We ran LDA on monoclinic HfLi4CO6 (space group C2, No. 5) (pressurized to 16 GPa) and found that its theoretical lowest direct bandgap is 4.323 eV. When W4SeTe7 (space group P3m1) (+1% biaxial strain in the (0001) plane) is calculated with LDA, the theoretical lowest direct bandgap is 0.539 eV. When trigonal SiC (silicon carbide) (space group P3m1, No. 156) (under biaxial strain of -2.4% in the (10-10) plane) is calculated with PBE+D4, the theoretical lowest direct bandgap is 2.923 eV. When unstrained SiC (cubic, F-43m) is measured, the smallest direct gap is 6.0 eV (300 K). We ran HSE06@PBE on 2H-AlAuO2 and found that its theoretical lowest direct bandgap is 2.523 eV. When rhombohedral BaAl2ZrO6 (barium aluminum zirconium oxide) (space group R32, No. 155) is calculated with SCAN, the theoretical lowest direct bandgap is 3.519 eV. When tetragonal Li2TaVO6 (lithium tantalum vanadium oxide) (space group P4/m, No. 83) is calculated with HSE06, the theoretical lowest direct bandgap is 2.092 eV. When rhombohedral CaPbS2 (calcium lead sulfide) (space group R-3m, No. 166) is calculated with HSE06, the theoretical lowest direct bandgap is 2.397 eV. We ran r2SCAN on orthorhombic InAlN2 (indium aluminum nitride) (space group Pmn21, No. 31) (under biaxial strain of -1.5% in the (001) plane) and found that its theoretical lowest direct bandgap is 1.383 eV. In the lab, Al0.5In0.5N (alloy, wurtzite, P63mc) shows an optical gap of 2.56 eV (film, sputtered on sapphire, degenerate n-type 10^20-10^21 cm-3, Burstein-Moss shifted). We ran LDA on orthorhombic SnSe2 (tin(IV) selenide) (space group Ibam, No. 72) and found that its theoretical lowest direct bandgap is 1.266 eV. As measured, SnSe2 (CdI2 type (C6), P-3m1) has a smallest direct gap of 1.62 eV (direct transition, optical absorption). We ran PBE on SnSi7C8 (space group Pm) (-0.75% biaxial strain in the (001) plane) and found that its theoretical lowest direct bandgap is 1.505 eV. We ran r2SCAN on tetragonal CSi9 (space group I-4, No. 82) (+1.5% [100]/[001] shear strain) and found that its theoretical lowest direct bandgap is 1.347 eV. We ran HSE06@PBE on Cs2S3 (space group Cmc21) and found that its theoretical lowest direct bandgap is 2.453 eV. We ran LAK on rhombohedral TaLi2AsO6 (space group R3, No. 146) and found that its theoretical lowest direct bandgap is 4.060 eV. When monoclinic Ga2In4P3As3 (space group Cm, No. 8) (under biaxial strain of +3% in the (001) plane) is calculated with HSE06 (remark: doubtful: the step to a band edge, which was taken from another method's bands, may not hold here), the theoretical lowest direct bandgap is 0.687 eV. We ran LDA on trigonal Zn4Ta2O9 (zinc tantalum oxide) (space group P-3c1, No. 165) (under biaxial strain of -0.5% in the (0001) plane) and found that its theoretical lowest direct bandgap is 3.079 eV. When monoclinic Al4Ba2AsP3 (space group P21, No. 4) (-1% [100] uniaxial strain) is calculated with HSE06, the theoretical lowest direct bandgap is 1.661 eV. When monoclinic MgCdZn2Te4 (magnesium cadmium zinc telluride) (space group Cm, No. 8) (under biaxial strain of +2.25% in the (001) plane) is calculated with r2SCAN, the theoretical lowest direct bandgap is 1.484 eV. We ran HSEsol on Tl2MgZnH6 (space group Fm-3m) (+2.4% biaxial strain in the (110) plane, other dimensions held) (remark: doubtful: the step to a band edge, which was taken from another method's bands, may not hold here) and found that its theoretical lowest direct bandgap is 1.573 eV. We ran HSE06@PBE on LaYAl2O6 (space group I-42m) (+1.6% uniaxial strain along [100], other dimensions held) and found that its theoretical lowest direct bandgap is 5.468 eV. When cubic boron arsenide (space group F-43m, No. 216) is calculated with HSE06@PBE, the theoretical lowest direct bandgap is 4.065 eV. As measured, it has a smallest direct gap of 4.12 eV (zinc blende, 300 K, spectroscopic ellipsometry). We ran LDA on trigonal In3AlN4 (indium aluminum nitride) (space group P3m1, No. 156) and found that its theoretical lowest direct bandgap is 0.282 eV. We ran LDA on cubic calcium fluoride and found that its theoretical lowest direct bandgap is 7.030 eV. Measurements on it find a smallest direct gap of 12.1 eV (far-UV reflectance). We ran HSE06@PBE on monoclinic AlBN2 (space group Cm, No. 8) (under biaxial strain of +0.8% in the (100) plane) and found that its theoretical lowest direct bandgap is 4.713 eV. When hexagonal cesium magnesium trichloride is calculated with r2SCAN+rVV10, the theoretical lowest direct bandgap is 6.164 eV. Experiment gives CsMgCl3 (P63/mmc) a band gap of 8.5 eV.